Computed values

ZnCrF6 (space group R-3, No. 148) (uniaxial strain ε = +1.2% along [0001]) was studied in PBEsol+U, where its maximum spin magnetic moment on a single atom equals 1.992 μ_B.

NaHS (space group P21/m) was studied in PBEsol, where its calculated band-gap energy equals 3.14 eV.

Ba2V3O9 (space group P2_1, No. 4) (uniaxial strain ε = +2.25% along [001]) was studied in PBEsol+DMFT, where its largest lasting magnetic moment of any d shell in the paramagnetic regime equals 0.993 μ_B and its maximum instantaneous local moment of a d shell equals 1.576 μ_B.

Within r2SCAN, B19 VPt (uniaxial strain ε = +0.8% along [010]) is found to have a cell volume per atom of 14.1 A^3/atom. Measurements on unstrained VPt (P4/mmm) find a volume of 14.08 Å³/atom (diffraction).

MgHgZnTe3 (space group Pmm2, No. 25) was studied in r2SCAN, where its direction-averaged hole mass mh (harmonic mean) equals 0.268 m_e.

Pb2Sn2SeSTe2 (space group Pm, No. 6) was studied in BLYP, where its cell volume per atom equals 34.8 A^3/atom.

Mo4WRu (space group P4/mmm, No. 123) was studied in rev-vdW-DF2, where its electronic DOS in a window of about ±0.2 eV centered on the Fermi energy equals 1.008 states/eV per atom.

MgYPdRh (space group F-43m, No. 216) was studied in sX-LDA, where its electronic DOS in a window of about ±0.2 eV centered on the Fermi energy equals 0.398 states/eV per atom and its Fermi velocity averaged over the Fermi surface equals 5.890 10⁵ m/s.

Within r2SCAN, Y3Au3Ag3Al2Ga (space group Imm2, No. 44) (+3.6% uniaxial deformation along [001], cell otherwise fixed) is found to have an electronic DOS in a window of about ±0.4 eV centered on the Fermi energy of 0.362 states/eV per atom, a strain-induced change in total energy of 8.914 meV/atom and a σ (uniaxial, tension positive) of 3.801 GPa.

Within EAM (force field), CoNi2 (space group I4/mmm) (+1% biaxial strain in the (001) plane, other dimensions held) (remark: without LO-TO splitting) is found to have a highest optical phonon frequency at Γ of 258 cm-1.

Within LDA, 1T-tantalum disulfide is found to have an electronic DOS in a window of about ±0.2 eV centered on the Fermi energy of 0.523 states/eV per atom and a Fermi velocity averaged over the Fermi surface of 5.117 10⁵ m/s.

Ga5BN6 (space group P3m1, No. 156) was studied in GFN1-xTB (tight binding), where its C11 equals -21.24 GPa, its C12 equals 288.4 GPa, its C13 equals 70.85 GPa, its C33 equals 251.9 GPa and its C44 equals 51.87 GPa.

V3Zn (space group Pm-3n, No. 223) (constrained to the V3Au lattice) was studied in PBEsol, where its electronic DOS in a window of about ±0.2 eV centered on the Fermi energy equals 1.653 states/eV per atom, its spin polarisation of the electronic states near the Fermi level equals -1.12 % and its maximum spin magnetic moment on a single atom equals 0.368 μ_B.

Within PBEsol, CsRb3As4H4 (space group P1) (remark: doubtful: it relaxed to a cell whose proportions differ from the given one's by over 8%) is found to have a direction-averaged hole mass mh (harmonic mean) of 0.429 m_e, a Hill shear modulus of 7.06 GPa, a VRH-averaged elastic modulus E of 17.85 GPa, a highest phonon frequency at q = 0 for the cell used in the calculation of 1937 cm-1, an E_mix (ref. CsAsH and RbAsH, both C2/m) of 3.216 meV/atom and a Voigt-Reuss-Hill Poisson ratio ν_VRH of 0.264.

Within r2SCAN, B2NP (space group P-4m2) (remark: without LO-TO splitting) is found to have a highest optical phonon frequency at Γ of 922 cm-1.

Within r2SCAN, Sn5Si3 (space group P-43m, No. 215) is found to have a formation energy from the elements of 0.14 eV/atom.

L10 NiFe was studied in MACE-MPA-0 (machine-learned potential), where its cell volume per atom equals 11.4 A^3/atom. Experiment gives it a volume of 11.49 Å³/atom (diffraction).

Within GW (G0W0@r2SCAN), Al3P2As (space group Cm) is found to have a calculated Eg (direct) of 2.404 eV.

InB3N4 (space group Cm, No. 8) (biaxially strained by -1% in the (001) plane) was studied in r2SCAN, where its calculated band-gap energy equals 0.77 eV.

Within HSE06, SrIn2O4 (strontium indate) (space group Pnma, No. 62) ((010) biaxial strain, ε∥ = -3%, ε⊥ = 0) is found to have a calculated band-gap energy of 3.83 eV. Measurements on SrIn2O4 (Pnma) find an optical gap of 3.8 eV (from a Tauc plot, at an unstated temperature, by diffuse reflectance, on a powder).

Within LDA, YTlSSe (space group P-6m2, No. 187) is found to have a formation energy from the elements of -1.48 eV/atom.

Within PBEsol, Ir4PdAuZn6 (space group I4/mmm, No. 139) (+2% uniaxial deformation along [001], cell otherwise fixed) is found to have a lowest Γ-point phonon frequency excluding acoustic modes (imaginary reported as negative) of 59.40 cm-1.

Within r2SCAN, Rh2Cu3 (space group I4/mmm, No. 139) is found to have a formation energy from the elements of 0.09 eV/atom.

γ-iron disilicide (biaxially strained by -1% in the (111) plane) was studied in HSEsol, where its lowest Γ-point phonon frequency excluding acoustic modes (imaginary reported as negative) equals 303.2 cm-1.